Calculated properties

compound & symmetry & case & method & mean atomic volume [Å3/atom] & measured \\
\hline
Pb3Ge2Si & P3m1 & - & DFT-PBE & 33 & - \\
β-tin Si & I41/amd & -2.4% uniaxial strain along [110] & GFN1-xTB (tight binding) & 17 & unstrained Si (Fd-3m): volume = 20.02 Å³/atom (diffraction) \\
Cu2InGaO4 & P2/m & - & r2SCAN+D4 & 12 & - \\
ZrSe2 & P-3m1 & - & rev-vdW-DF2 & 26 & - \\
I1 P1 Pb1 Sr1 & Pmm2, no. 25 & - & DFT (LDA) & 41 & - \\
Au1 Bi1 Se1 Te1 & R3m, no. 160 & - & DFT-PBEsol & 25 & - \\
In3 P2 Sb1 & F222, no. 22 & - & DFT-PBE & 30 & - \\
ordered SnSe$_{0.25}$Te$_{0.75}$ & C2/m, no. 12 & - & DFT-PBEsol & 30 & - \\
As4 Sb1 Ta1 Zn2 & Pmm2, no. 25 & - & MACE-MPA-0 (machine-learned potential) & 26 & - \\
CoNi3GeSi3 & Pm & -1% biaxial strain in the (001) plane & MACE-MPA-0 (machine-learned potential) & 12 & - \\
Mo2 Nb1 Se8 W1 & Pmm2, no. 25 & - & PBE+D3(BJ) & 20 & - \\
ScAuH2F2 & R3m & at 1.5 GPa & vdW-DF-cx & 13 & - \\
cadmium(II) chloride & R-3m, no. 166 & -2% [11-20] uniaxial strain & PET-OMat-S+D3(BJ) (machine-learned potential) & 25 & unstrained CdCl2 (R-3m): volume = 24.94 Å³/atom (diffraction) \\
TaC & P63mc & - & DFT-PBEsol & 14 & TaC (Fm-3m): volume = 11.04 Å³/atom (diffraction) \\
Ge2 Mn9 Nd3 Sn3 & Amm2, no. 38 & - & DFT-PBE & 19 & - \\
manganese monoxide & I-4m2, no. 119 & (001)-plane biaxial strain: +1.5% & DFT (LDA) & 11 & unstrained MnO (Fm-3m): volume = 11.02 Å³/atom (diffraction) \\